Q: What does r2SCAN-L give for 1T-VS2 (uniaxially strained by -1.2% along [11-20])?
A: The magnetic moment is 0.28 μB per atom.

Task: estimate the r2SCAN result for MnAu7 (space group I4/mmm, No. 139).
Answer: magnetic moment 0.00 μB per atom

Q: What does PBEsol give for Fe3Si (space group Fm-3m, No. 225) (uniaxially strained by -1.2% along [110])?
A: The magnetic moment is 1.17 μB per atom.
When unstrained Fe3Si (Fm-3m) is measured, the saturation moment per atom is 1.2 μB (saturation magnetization).

Q: What does r2SCAN+rVV10+SOC give for 1T-MnSe2 (space group P-3m1, No. 164)?
A: The magnetic moment is 1.01 μB per atom.
In experiments on MnSe2 (P-3m1), the saturation moment per atom is 1.3 μB (monolayer, film, approximate, MBE-grown on GaSe-seeded GaAs).